Compound	Space group	Case	Method	Remark	Result	experiment
C8H8Br4	#14	external pressure of 1 GPa	LDA	-	computed E_g^dir 3.191 eV	-
Mg2Cd8S6TeSe3	#6	external pressure of 4 GPa	HSE06	-	computed E_g^dir 1.872 eV	-
BaSrLaBiO6	#8	using the BaSrLaTaO6 cell parameters	HSE06	-	threshold energy for strong absorption (10 per micrometer) 4.674 eV; R(589 nm) 10.99 %; refractive index at 589 nm 1.992; k (589 nm) 0.000; refractive index at 193 nm 2.045; k (193 nm) 0.100	-
LuOBr	Pmmn	-	r2SCAN+D3(BJ)	-	m_e* 0.48 m0	-
HfMnRhGe	#216	-	HSE06	-	computed band gap E_g 0.91 eV	-
AgInGa5	#123	(110) plane strained biaxially by +2.4%	HSEsol+SOC	-	computed band gap E_g 0.00 eV	-
V3Ru2Fe2	#12	parallel magnetic moments	HSE06	-	net spin moment 0.28 μ_B/atom	-
AgAlSiS4	#5	-	GGA-PBEsol	-	direction-averaged hole mass m_h (harmonic mean) 0.887 m0	-
Ga2Al10AsP7Sb4	#8	-	SCAN0	-	computed band gap E_g 1.04 eV	-
C9H7N3OS	P-1	-	LDA	doubtful	m_e* 4.76 m0	-
CoAg	R-3m	spins alternating (10-11) planes	LDA	doubtful: it includes the strain energy of another functional's geometry	energy relative to the ferromagnetically initialized state 149.4 meV per Co atom	-
CoNi3	#139	-	MS-PBEl	-	N(E) within ~0.2 eV of E_F 0.870 states/eV per atom; avg. Fermi velocity v_F 2.968 10⁵ m/s; spin polarisation of the electronic states near the Fermi level -66.84 %; highest spin moment of any atom 1.789 Bohr magnetons	CoNi3 (Fm-3m): ordered moment 1.9 μB (for Co, neutron diffraction)
CsRbMgCrH6	#156	ferromagnetically ordered	LDA	-	highest spin moment of any atom 1.764 Bohr magnetons	-
TaWN2	#164	using the TaNbN2 cell parameters	r²SCAN	-	computed band gap E_g 0.00 eV	-
Mg3CdGeO6	#160	-	r²SCAN	-	ΔH_f -2.05 eV per atom	-
Mn4AuC2As	#187	-	vdW-DF-cx	-	V/N 11.4 Å³ per atom	-
Au2SiSe3	#9	-	GGA-PBEsol	-	direction-averaged hole mass m_h (harmonic mean) 0.573 m0; Voigt–Reuss–Hill shear modulus 17.01 GPa; isotropic Young's modulus in the Voigt–Reuss–Hill (VRH) scheme 42.88 GPa; ν (Hill average) 0.260; longitudinal acoustic velocity (polycrystalline average) 2.573 km/s	-
Pt2RhAl3	P4/mmm	-	WC	-	computed band gap E_g 0.00 eV	-
Ga4Al3Sb3As4	#44	-	SevenNet-0 (machine-learned potential)	-	Debye temperature derived from elastic moduli 234.0 K	-
Sn6Ge5C	#156	-	PET-MAD-S 1.6 (machine-learned potential)	-	single-crystal elastic constant C44 22.38 GPa; ν (Hill average) 0.295; Vickers hardness (empirical model) 3.666 GPa; longitudinal acoustic velocity (polycrystalline average) 3.852 km/s; transverse sound velocity v_t of the polycrystalline aggregate 2.076 km/s; Debye temperature derived from elastic moduli 230.8 K	-
Be3Cd3SeTe5	#156	-	GGA-PBEsol	-	single-crystal elastic constant C13 30.75 GPa; single-crystal elastic constant C33 114.6 GPa; single-crystal elastic constant C44 16.95 GPa; ν (Hill average) 0.311; longitudinal acoustic velocity (polycrystalline average) 3.744 km/s; transverse sound velocity v_t of the polycrystalline aggregate 1.960 km/s	-
HP1-SiS2	-	+3.6% shear, axes [010] and [100]	HSE06+D3	-	mean nearest-neighbour (NN) spacing 2.123 angstrom; shortest Si–neighbor distance in the first coordination shell 2.120 angstrom; maximum first-shell bond length around silicon 2.132 angstrom	-
C7H4NiO2S7	C2/c	at 2 GPa	HSE06+D3(BJ)	without LO-TO splitting	highest optical phonon frequency at Γ 3175 1/cm	-
MgCrO3	#63	-	r²SCAN	-	V/N 13.8 Å³ per atom	-
BiNi8CuSn2	P3m1	-	LDA	-	N(E) within ~0.4 eV of E_F 0.807 states/eV per atom	-
Hf3Co2NiSi3	#156	-	r²SCAN	-	V/N 16.0 Å³ per atom	-
VPt3Se6Te2	#156	+1% [11-20] uniaxial strain	rev-vdW-DF2	-	net spin moment 0.13 μ_B/atom	-
VFeCoGe	#99	-	BLYP+SOC	-	net spin moment 0.50 μ_B/atom	VFeCoGe (alloy, Im-3m): saturation moment per atom 0.4481 μB (100 K, magnetization isotherm to 3 T)
TaVMoGa4	#119	-	r2SCAN+SOC	doubtful: the average over energy may be far from the value at the Fermi level itself, and can even change the other way	N(E) within ~0.2 eV of E_F 0.634 states/eV per atom	-
MgNi4Ga3	#166	-	r²SCAN	-	V/N 12.2 Å³ per atom	-
Au2ZnSiSe2Te2	C2	-	GGA-PBEsol	-	Debye temperature derived from elastic moduli 158.9 K	-
MoPt4S6Se4	#156	-	HSE06	-	computed band gap E_g 0.00 eV	-